Simulation summary

Ba2O6SnZr in No. 225 / DFT (PBEsol) / theoretical bandgap energy 3.80 eV [measured: BaZr0.5Sn0.5O3 (alloy, Pm-3m): band gap 4.2 eV (UV-vis diffuse reflectance at room temperature)]
InGaPSb in P3m1, +3% shear strain between [1-100] and [11-20] / DFT (PBEsol) / theoretical bandgap energy 0.00 eV
GeIn2Na2S6 in No. 9, +1.6% uniaxial deformation along [001] / DFT (PBEsol) / theoretical bandgap energy 2.26 eV [measured: unstrained GeIn2Na2S6 (Cc): band gap 3.17 eV (powder, 298 K, UV-vis diffuse reflectance)]
Mg3O4Zn in No. 166, +1% [0001] uniaxial strain, lateral dimensions fixed / DFT (PBEsol) / theoretical bandgap energy 3.17 eV
AlCu2InO4 in No. 44, (100)-plane biaxial strain: +1%, cell clamped out of plane / DFT (PBE) / theoretical bandgap energy 0.77 eV
chalcopyrite AgInSe2 in No. 122 / hybrid DFT (HSE06) / theoretical bandgap energy 0.93 eV [measured: band gap 1.24 eV (chalcopyrite)]
BiC2V in No. 186 / DFT (LDA) (remark: doubtful: the gap is so narrow that the bands may be crossed or inverted) / theoretical bandgap energy 0.03 eV
Pt4GeV in P-6m2, -1.2% biaxial strain in the (0001) plane / AM05 / theoretical bandgap energy 0.00 eV
Al3InN6Sc2 in No. 38, lattice parameters set to Sc2InGa3N6 values / DFT (PBE) / theoretical bandgap energy 0.83 eV
rutile SnO2 in P42/mnm / HSE06@PBE / theoretical bandgap energy 2.34 eV [measured: band gap 3.62 eV (300 K)]
HfO4Si in No. 5, lattice parameters set to TiSiO4 values / HSE03 / theoretical bandgap energy 6.10 eV [measured: unstrained HfO4Si (amorphous): band gap 6.0 eV]
VW in No. 65, +1% (001) biaxial strain / DFT (PBE) / theoretical bandgap energy 0.00 eV
Zn2SeTe in P3m1, at 2 GPa / HSE06@PBE / theoretical bandgap energy 1.44 eV [measured: ZnSe0.5Te0.5 (alloy, F-43m) at ambient pressure: band gap 2.12 eV]
KScPb2O6 in Amm2, at 10 GPa / DFT (r2SCAN) / theoretical bandgap energy 0.28 eV
AuCuIn in No. 216 / DFT (PBEsol) / theoretical bandgap energy 0.00 eV
GePb5Sn2 in No. 156 / DFT (PBE) / theoretical bandgap energy 0.00 eV
N2SiZn in No. 156, +1.6% [1-100] uniaxial strain, lateral dimensions fixed / HSE06@PBE / theoretical bandgap energy 2.09 eV
MoSe3Y in No. 156, +0.75% uniaxial deformation along [11-20] / DFT (LDA) / theoretical bandgap energy 0.00 eV
KMgYH6 in P3m1 / vdW-DF-C09 / theoretical bandgap energy 1.83 eV
TlI, sheet, +0.5% biaxial strain in its plane / DFT (r2SCAN) / theoretical bandgap energy 3.23 eV
Ge2SSe, two-dimensional crystal / revTPSS / theoretical bandgap energy 1.39 eV
ScHf2Nb in Pmm2, +1.5% biaxial strain in the (001) plane, other dimensions held / rSCAN / theoretical bandgap energy 0.00 eV
Br2CuF2Sc in No. 99, lattice parameters set to CuScF2Cl2 values / PBE+D3(BJ) / theoretical bandgap energy 0.00 eV
N4Si2Zr in No. 6, -3.6% uniaxial deformation along [010] / PBE0@PBE / theoretical bandgap energy 3.76 eV
MgN2Si in No. 160, +3% (0001) biaxial strain / HSE06@PBE / theoretical bandgap energy 2.46 eV [measured: unstrained MgN2Si (wurtzite-type superstructure, orthorhombic, Pna21): band gap 5.6 eV (powder, X-ray absorption and emission spectroscopy)]
GeO6Si2 in No. 21, lattice parameters set to SnSi2O6 values / mBJ / theoretical bandgap energy 6.16 eV
B4NPSb2 in R3m / DFT (PBE) / theoretical bandgap energy 0.00 eV
SnSi2 in Imm2 / DFT (PBE) / theoretical bandgap energy 0.28 eV
hexagonal FeGeNi / DFT (PBEsol) (remark: not the ground state) / theoretical bandgap energy 0.00 eV
BiK2NbO6 in No. 123 / DFT (PBE) / theoretical bandgap energy 0.00 eV
NaCl-type GaTe, at p = 4 GPa / WC / theoretical bandgap energy 0.00 eV [measured: GaTe (monoclinic, C2/m) at ambient pressure: band gap 1.7 eV]
2H-S2Sn in No. 164, -1% uniaxial deformation along [11-20] / HSE06@PBE / theoretical bandgap energy 2.05 eV [measured: unstrained S2Sn (P-3m1): band gap 2.14 eV (300 K, optical absorption)]